Q: What does r2SCAN, at 300 K with vibrations give for LaCoNiAs2 in No. 119?
A: The mean atomic volume at room temperature (r²SCAN, lattice vibrations included) is 17.85 A^3/atom.

Q: What does HSE06, with r2SCAN's spin-orbit correction give for Ag2In2TeS3 in C2?
A: The calculated photodiode band gap is 1.29 eV.

Task: estimate the Ziman's formula (on r2SCAN's electron-phonon coupling, with PBEsol's spin-orbit correction) result for Th5As4Te in No. 12.
Answer: d ln ρ_e-ph/dT at room temperature (r2SCAN, SOC-corrected where applicable) 0.346 % per K

Measurements on MnCr2O4 (Fd-3m) find a volume of 10.72 Å³/atom (diffraction).
Q: What does r2SCAN+U give for spinel MnCr2O4?
A: The cell volume per atom is 10.8 A^3/atom.

Task: estimate the r²SCAN result for B27 TiSi (110).
Answer: surface energy γ 1.91 J/m^2

Task: estimate the r²SCAN result for Mn3Ni in No. 194.
Answer: magnetic moment per atom 0.89 μB/atom

Task: estimate the r²SCAN result for the (01-15) surface of Fe6CoGe in R-3m.
Answer: work function φ 4.23 eV

Task: estimate the ensemble Monte Carlo (on r2SCAN's valleys corrected by HSE06) result for Si2BP in No. 122 (bands: hse06, direction: fastest, kelvin: 300, field: 100, length: 50).
Answer: μ_e along the field (Monte Carlo) 2700 cm²/Vs

In experiments on Mg2Si (Fm-3m), the density is 1.9 g/cm³.
Task: estimate the r²SCAN result for Mg2Si in No. 225.
Answer: volumetric mass density 2.01 g/cm³, energy relative to competing phases -87 meV atom⁻¹ and atomisation energy per atom 2.90 eV atom⁻¹

Task: estimate the r²SCAN result for LaTi4Se8 in No. 166.
Answer: formation energy from the elements -1.51 eV atom⁻¹

Q: What does r2SCAN, from the optical spectrum give for TiTe5 in No. 63?
A: The plasma frequency of the conduction electrons is 2.39 eV.

Task: estimate the r²SCAN result for the (331) surface of Ga8SbP7 in F-43m (remark: may be polar).
Answer: surface energy γ 0.99 J/m^2